DFT results

[DFT (r2SCAN)] CaO, -2% biaxial strain in the (111) plane (remark: without LO-TO splitting): ω_max(Γ) = 315 cm^-1 [experiment: unstrained CaO (Fm-3m): highest zone-centre phonon 311 cm⁻¹]
[MACE-MPA-0+D3(BJ) (machine-learned potential)] KCdPO4 (I-4) (remark: without LO-TO splitting): ω_max(Γ) = 968 cm^-1
[DFT (PBEsol)] TaTi2N3 (P63mc) (remark: without LO-TO splitting): ω_max(Γ) = 595 cm^-1
[DFT (PBEsol)] Ge6STe5 (P-3m1) (remark: without LO-TO splitting): ω_max(Γ) = 202 cm^-1
[PET-OMAD-S (machine-learned potential)] ordered HfTa0.5Nb0.5Ge (Immm) (remark: without LO-TO splitting): ω_max(Γ) = 260 cm^-1
[PET-OMat-S (machine-learned potential)] CrNi4 (I4/m), on the lattice of MoNi4 (remark: without LO-TO splitting): ω_max(Γ) = 240 cm^-1
[PET-MAD-S 1.6 (machine-learned potential)] Tl2CaF4 (I4/mmm) (remark: without LO-TO splitting): ω_max(Γ) = 432 cm^-1
[HISS] CaMnF6 (R-3) (remark: without LO-TO splitting): ω_max(Γ) = 675 cm^-1